{"formula": "GaSc2N3", "sg": "No. 156", "xc": "r²SCAN", "mean atomic volume [A^3/atom]": 13.3}
{"formula": "Zn2GaIn3O8", "sg": "No. 166", "xc": "AM05", "mean atomic volume [A^3/atom]": 12.2}
{"formula": "ZrTiSi2", "sg": "No. 31", "case": "[010] axis strained uniaxially by -1.5%", "xc": "r²SCAN", "mean atomic volume [A^3/atom]": 16.1}
{"formula": "Ti2CoCu", "sg": "P4/mmm", "xc": "PET-OMat-S (machine-learned potential)", "mean atomic volume [A^3/atom]": 13.8}
{"formula": "Pb3Hf2TiO9", "sg": "No. 6", "xc": "r²SCAN", "remark": "doubtful", "mean atomic volume [A^3/atom]": 13.7}
{"formula": "Na4CrAuO5", "sg": "No. 63", "xc": "PBE+U", "mean atomic volume [A^3/atom]": 13.7}
{"formula": "KInPI", "sg": "No. 160", "xc": "PET-OMat-S (machine-learned potential)", "mean atomic volume [A^3/atom]": 32.1}
{"formula": "Mo3CrCN3", "sg": "No. 6", "case": "under 3 GPa pressure", "xc": "PET-MAD-S 1.6 (machine-learned potential)", "mean atomic volume [A^3/atom]": 9.6}
{"formula": "lonsdaleite elemental silicon", "xc": "PBEsol", "mean atomic volume [A^3/atom]": 20.1, "lab value": "Si (Fd-3m): volume 20.02 Å³/atom (298 K, diffraction)"}
{"formula": "Zn3TlPAs2", "sg": "No. 187", "case": "+0.5% equibiaxial strain in (0001)", "xc": "PBEsol", "mean atomic volume [A^3/atom]": 21.2}
{"formula": "CuSn3O4", "sg": "P4mm", "xc": "optB88-vdW", "mean atomic volume [A^3/atom]": 17.9}
{"formula": "thallium tetrafluoroaluminate", "sg": "No. 123", "case": "[001] axis strained uniaxially by +3%", "xc": "PET-OMAD-S (machine-learned potential)", "mean atomic volume [A^3/atom]": 14.4, "lab value": "unstrained TlAlF4 (P4/mmm): volume 13.87 Å³/atom (diffraction)"}
{"formula": "zirconium titanate", "sg": "No. 65", "case": "+1% equibiaxial strain in (001)", "xc": "rigid-ion Morse (force field)", "mean atomic volume [A^3/atom]": 11.8}
{"formula": "Ga2SeS", "sg": "No. 164", "xc": "PBE+D3(BJ)", "mean atomic volume [A^3/atom]": 23.0}
{"formula": "VMoN2", "sg": "P-3m1", "case": "P-3m1 order with 12% unlike pairs", "xc": "PBEsol", "mean atomic volume [A^3/atom]": 9.1}
{"formula": "Ba4Fe6WO16", "sg": "No. 5", "xc": "PBE+U", "mean atomic volume [A^3/atom]": 19.6}
{"formula": "TiTaC2", "sg": "No. 123", "case": "[100] axis strained uniaxially by -1%", "xc": "PBEsol", "mean atomic volume [A^3/atom]": 10.4}
{"formula": "Ga5AlP6", "sg": "No. 21", "case": "-1.2% equibiaxial strain in (001)", "xc": "GFN1-xTB (tight binding)", "mean atomic volume [A^3/atom]": 22.0}
{"formula": "Ru3Pt", "sg": "No. 221", "xc": "LAK", "mean atomic volume [A^3/atom]": 14.5}
{"formula": "Ni2AuBi", "sg": "No. 225", "xc": "PBEsol", "mean atomic volume [A^3/atom]": 15.5}
{"formula": "HfSiC2", "sg": "No. 186", "case": "+0.8% equibiaxial strain in (0001)", "xc": "PET-MAD-S 1.6 (machine-learned potential)", "mean atomic volume [A^3/atom]": 13.3}
{"formula": "KHAs2O6", "sg": "P21/c", "xc": "PET-OMat-S (machine-learned potential)", "mean atomic volume [A^3/atom]": 14.2, "lab value": "volume 13.29 Å³/atom (293 K, diffraction)"}
{"formula": "magnesium silicon nitride", "sg": "No. 160", "xc": "r²SCAN", "mean atomic volume [A^3/atom]": 10.8}
{"formula": "MgSnAl4O8", "sg": "No. 12", "xc": "SevenNet-l3i5 (machine-learned potential)", "mean atomic volume [A^3/atom]": 10.8}